Simulation summary

PtSc2TcO6 (space group Cmmm, #65)
functional: r2SCAN meta-GGA
magnetic moment per atom: 0.00 μB per atom

VReBr6 (space group P31m, #157)
functional: r2SCAN+U+rVV10
formation energy per atom: -0.73 eV/atom

W2CoP2 (space group P-4m2, #115)
functional: r2SCAN meta-GGA
bulk modulus K: 264 GPa

Ag2ReBr6 (space group R-3, #148)
functional: r2SCAN+rVV10
largest atom-resolved magnetic moment: 1.90 μ_B
net magnetization: 0.00 T
energy gain of the FM state over the most stable alternative spin configuration: -26 meV per magnetic atom

CaMn2Br6 (space group Pnnm, #58)
functional: r2SCAN+U+rVV10
formation energy per atom: -1.57 eV/atom

Li3NiCoO5 (space group P-1, #2)
functional: r2SCAN+U
V/N: 7.9 Å³ per atom

FeNi4 (space group P6_3/mmc, #194)
functional: r2SCAN meta-GGA
magnetic moment per atom: 1.14 μB per atom
expt.: Fe0.2Ni0.8 (alloy, Fm-3m): saturation moment per atom = 1.06 μB (magnetization below 5 K)

Sn2P2S6 (tin thiohypodiphosphate) (space group Cmc2_1, #36)
functional: r2SCAN+rVV10
formation energy per atom: -0.39 eV/atom